According to r²SCAN+rVV10, orthorhombic Ba11InSb2As7 (Iba2, No. 45) has a net spin moment of 0.00 Bohr magnetons per atom.

At the DFT-r2SCAN level, monoclinic Hf3TaWReB4 (Pm, No. 6) shows a shear elastic modulus of 185 GPa and a Young's modulus (Y) of 445 GPa.

According to DFT-r2SCAN, tetragonal LiBa2C3F (P4/mbm, No. 127) has a net spin moment of 0.00 Bohr magnetons per atom.

At the DFT-r2SCAN level, an orthorhombic Ag2AuRhS4(100) slab (Pbam, No. 55) shows an ionisation energy of 5.54 eV.

According to G₀W₀@r²SCAN, tetragonal Ba3Nb2O7 (I4/mmm, No. 139) has a band narrowing at E_F from r2SCAN to G0W0 of 5 %, an occupied quasiparticle bandwidth from one-shot GW on r2SCAN of 1.09 eV and a Z(E_F) from r2SCAN-based G0W0 of 0.61.

According to r²SCAN+rVV10, for the best-conducting or the mean polarisation, tetragonal Na5Sn2Bi (P4/mmm, No. 123) has a first plasmon energy E_p (best-conducting or mean polarisation) of 2.72 eV.

According to DFT-PBEsol, cubic Be6Si5O12 (I-43m, No. 217) has a formation energy per atom of -2.55 eV atom⁻¹.

According to DFT-r2SCAN, orthorhombic Mg4NiGe (Cmce, No. 64) has a formation energy per atom of -0.21 eV atom⁻¹.

According to DFT-r2SCAN, orthorhombic Sr3LaTi4N8 (Cmm2, No. 35) has a shear elastic modulus of 50 GPa and a Young's modulus (Y) of 133 GPa.

At the DFT-r2SCAN level, orthorhombic K6NaMg7H8F13 (Pmm2, No. 25) shows a minimum directional electron effective mass of 0.53 m₀, a vertical energy gap from the conduction band edge to the next band up of 0.45 eV, a smallest splitting between the lowest and next conduction bands near the conduction band minimum of 0.45 eV, an abs(E_c↑ − E_c↓) of 0.00 eV, an effective hole mass m_h* along the direction of smallest mass of 0.86 m₀ and a vertical energy spacing from the valence band edge to the next band below of 1.81 eV.

In experiments on Cu3Si (phase not stated), the formation enthalpy is -13.6 kJ/mol. According to DFT-r2SCAN, orthorhombic tricopper silicide (Pmmn, No. 59) has a formation energy per atom of -0.06 eV atom⁻¹.

At the DFT-HSE06 level, Sc2WO6 (P42/mnm) shows a calculated smallest valence-to-conduction band separation at the same k-point of 3.99 eV, a bandgap calculated with spin–orbit coupling (SOC) of 3.91 eV, a ρ of 5.85 g/cc and a decomposition energy (negative if stable) of 26 meV per atom.

At the DFT-r2SCAN level, an orthorhombic Ta3GaC(010) slab (Cmcm, No. 63) shows a surface formation energy of 2.56 J m-2.

According to DFT-HSE06, trigonal LiCa3Mg5P5S (P3m1, No. 156) has a calculated band-gap energy of 1.03 eV.

According to DFT-r2SCAN, monoclinic AgPtRhO4 (P2/m, No. 10) has a ρ of 8.32 g/cc and an E_coh of 4.21 eV atom⁻¹.

When Lu2O3 (Ia-3) is measured, the highest zone-centre phonon is 612 cm⁻¹ (Raman). At the PBE0 level, monoclinic lutetium(III) oxide (C2/m, No. 12) (remark: without LO-TO splitting) shows a maximum zone-center phonon frequency (no LO-TO splitting) of 637 cm-1.

According to r²SCAN+rVV10, tetragonal In4SbP3 (P-4m2, No. 115) has a ρ of 5.07 g/cc, a decomposition energy (negative if stable) of 35 meV per atom and an E_coh of 3.28 eV atom⁻¹.

At the anisotropic Eliashberg theory in r²SCAN level, hexagonal TmZnGa (P63mc, No. 186) shows an anisotropic Eliashberg T_c (r2SCAN) of 0.0 K.

At the DFT-r2SCAN level, rhombohedral ScTiS3 (R-3, No. 148) shows a volume of 20.2 Å3/atom.

At the DFT-r2SCAN level, a trigonal TiMo2(01-11) slab (P-3m1, No. 164) shows an E_vac − E_F of 4.58 eV.

According to DFT-r2SCAN, HfB2O5 (P-1) has a volume of 10.5 Å3/atom.

According to DD-r²SCANH with spin-orbit coupling, rhombohedral Na2SnGeBr6 (R3, No. 146) has a calculated band-gap energy of 3.92 eV.

According to DFT-r2SCAN, trigonal KY2AgO4 (P-3m1, No. 164) has a clamped-ion permittivity ε_∞ computed with the r2SCAN functional of 3.94.

At the r²SCAN+rVV10 level, triclinic Cu3Cd6In3Sn2S14 (P1, No. 1) shows a ρ of 4.79 g/cc, a decomposition energy (negative if stable) of 37 meV per atom and an E_coh of 3.44 eV atom⁻¹.

According to DFT-r2SCAN, monoclinic BIT has a shear elastic modulus of 53 GPa and a Young's modulus (Y) of 132 GPa.

At the r²SCAN+rVV10 level, rhombohedral GaGe2SbTe6 (R3, No. 146) (temperature: 300) shows a phonon thermal conductivity along the c axis at 300 K from r2SCAN Boltzmann transport calculations of 0.67 W/mK.

According to DFT-r2SCAN, tetragonal LuScPt2Sb2 (P-4m2, No. 115) has a formation energy per atom of -1.30 eV atom⁻¹.

At the r²SCAN+rVV10 level, tetragonal In2Al2SnTe4 (P-4, No. 81) shows a ρ of 5.03 g/cc and an E_coh of 3.30 eV atom⁻¹.

At the r²SCAN+rVV10 level, triclinic Bi4Sn7Te13 (P-1, No. 2) shows a formation energy per atom of -0.26 eV atom⁻¹.

At the DFT-r2SCAN level, monoclinic IrPtP4 (P21/c, No. 14) shows a formation energy per atom of -0.78 eV atom⁻¹.

According to HSEsol, Hf2ZrGeO8 (I-42m) has a volume of 10.6 Å3/atom.

When LaRh3B2 (P6/mmm) is measured, the volume is 13.63 Å³/atom (diffraction). At the DFT-r2SCAN level, hexagonal LaRh3B2 (P6/mmm, No. 191) shows a volume of 13.6 Å3/atom.